## PbSb2O6-type SrSb2O6
DFT (r2SCAN) results
mean atomic volume: 14.6 A^3/atom
experiment: volume = 14.35 Å³/atom (294 K, diffraction)

## Sc2V2O7 (scandium vanadium oxide) in C2/m
r²SCAN+U results
mean atomic volume: 12.7 A^3/atom

## orthorhombic Fe2Mo3O12
r²SCAN+U results
mean atomic volume: 16.6 A^3/atom

## Fe2P2O7 in P21/c
r²SCAN+U results
mean atomic volume: 11.1 A^3/atom
experiment: volume = 10.37 Å³/atom (296 K, diffraction)

## HfV2H4 (hafnium vanadium hydride) in I41/a
DFT (PBEsol) results
mean atomic volume: 8.0 A^3/atom

## Sc2GeTe in R-3m
r²SCAN+rVV10 results
mean atomic volume: 23.1 A^3/atom

## Ca3AlSb3 in Pnma
DFT (r2SCAN) results
mean atomic volume: 29.7 A^3/atom

## half-Heusler LiInGe
DFT (r2SCAN) results
mean atomic volume: 21.0 A^3/atom